We ran PET-OMAD-S+D3(BJ) (machine-learned potential) on Al3BN2P2 [P-4m2, tetragonal] (remark: without LO-TO splitting) and found that its maximum zone-center phonon frequency (no LO-TO splitting) is 733 cm^-1.
We ran LDA (VWN) on tantalum tetrafluoride [I4/mmm, tetragonal] and found that its DOS within ~0.2 eV of E_F is 0.572 states/eV per atom.
We ran DFT (LDA) on La2In3GaAl4 [Amm2] and found that its DOS within ~0.4 eV of E_F is 0.451 states/eV per atom and its alloy formation enthalpy from the I4/mmm parent compounds LaGa2Al2 and LaIn2Al2 is 1.863 meV per atom.
When TaTiGe [P-62m, hexagonal] (fixed ZrTiGe cell) is calculated with HISS (remark: doubtful: the average over energy may be far from the value at the Fermi level itself, and can even change the other way), the DOS within ~0.2 eV of E_F is 0.461 states/eV per atom.
We ran DFT (LDA) on HfSi2GeO8 [Cmm2, orthorhombic] (remark: doubtful: it includes the strain energy of another functional's geometry) and found that its ΔH_f is -2.97 eV atom⁻¹.
We ran DFT-HSE06 on MgZnSi2Sb3P [P1, triclinic] (uniaxial strain ∥ [001]: -0.8%) and found that its lowest zone-centre optic mode frequency (negative when imaginary) is 61.53 cm^-1.
When HfTaCSb [P63mc] is calculated with PET-OMat-S (machine-learned potential), the lowest zone-centre optic mode frequency (negative when imaginary) is 60.53 cm^-1.
When thallium niobate [P4mm, tetragonal] is calculated with DFT-PBEsol (remark: doubtful: it relaxed to a cell whose proportions differ from the given one's by over 8%), the V/N is 15.6 Å³ per atom.
When A15 Ta3Sn (-1.2% (001) biaxial strain) is calculated with DFT-HSE06, the computed VBM–CBM gap is 0.00 eV. Measurements on unstrained Ta3Sn (A15, Pm-3n) find a band gap of 0 eV (a metal, no gap).
When Hg3ZnSeTe3 [Pmm2, orthorhombic] is calculated with SOGGA, the lowest zone-centre optic mode frequency (negative when imaginary) is 20.11 cm^-1.
We ran HISS on Ti2MoAl3 [P2/m, monoclinic] and found that its DOS within ~0.4 eV of E_F is 0.448 states/eV per atom.
We ran DFT-r2SCAN on YC2 [Fmmm] and found that its V/N is 13.9 Å³ per atom. Experimentally, YC2 (I4/mmm) has a volume of 13.95 Å³/atom (diffraction).
When SrMgSi3 [I-4m2, tetragonal] is calculated with DFT-PBEsol, the out-of-plane (c-axis) ρλ product is 19.38 10⁻¹⁶ Ω m².
When Ca2Os2SiGeC [Cm] is calculated with DFT-HSE06, the DOS within ~0.4 eV of E_F is 0.269 states/eV per atom, the isotropic shear modulus μ (Hill approximation) is 64.77 GPa, the Young's modulus (Voigt–Reuss–Hill average) is 160.3 GPa, the highest zone-center phonon frequency of the computed cell is 925.0 cm^-1, the alloy formation enthalpy from the C2/m parent compounds Ca2Os2Ge2C and Ca2Os2Si2C is -2.010 meV per atom and the Poisson's ratio (Voigt–Reuss–Hill average) is 0.237.
We ran DFT-HSE06 on KLi2Sb [R3m] and found that its ΔH_f is -0.63 eV atom⁻¹.
We ran DFT (LDA) on Mg3YCu4 [P4/mmm, tetragonal] (remark: doubtful: it includes the strain energy of another functional's geometry) and found that its ΔH_f is -0.04 eV atom⁻¹.
We ran SevenNet-0 (machine-learned potential) on hcp Au [P63/mmc] (+0.5% uniaxial strain along [11-20]) and found that its lowest zone-centre optic mode frequency (negative when imaginary) is 34.80 cm^-1.
We ran DFT-r2SCAN on BaSrBiTaO6 [R3, rhombohedral] and found that its CBM effective mass is 0.65 m_e.
When HfRuCoSi [F-43m, cubic] is calculated with DFT-PBEsol, the D_calc is 11.13 g/cm³, the average nearest-neighbour interatomic distance is 2.609 Å, the unit cell dimension a is 6.026 Å and the average of the 8 shortest interatomic distances from the Si site is 2.609 Å.
When In4SSe [C2/m] is calculated with PET-OMAD-S (machine-learned potential), the lowest zone-centre optic mode frequency (negative when imaginary) is 32.49 cm^-1.
We ran PET-OMat-S (machine-learned potential) on TiBiSe2 [P-6m2, hexagonal] (remark: without LO-TO splitting) and found that its maximum zone-center phonon frequency (no LO-TO splitting) is 316 cm^-1.
We ran DFT-HSE06 on silicon ditelluride [I-42d, tetragonal] (uniaxial strain ∥ [001]: +1.6%) and found that its computed minimum direct band gap is 2.228 eV.
When Hf2C [R-3m, rhombohedral] is calculated with DFT-HSE06, the DOS within ~0.2 eV of E_F is 0.504 states/eV per atom and the mean Fermi velocity ⟨v_F⟩ is 4.414 10⁵ m/s.
We ran DFT-r2SCAN on Sc2AlTl [Fm-3m] and found that its ΔH_f is -0.36 eV atom⁻¹.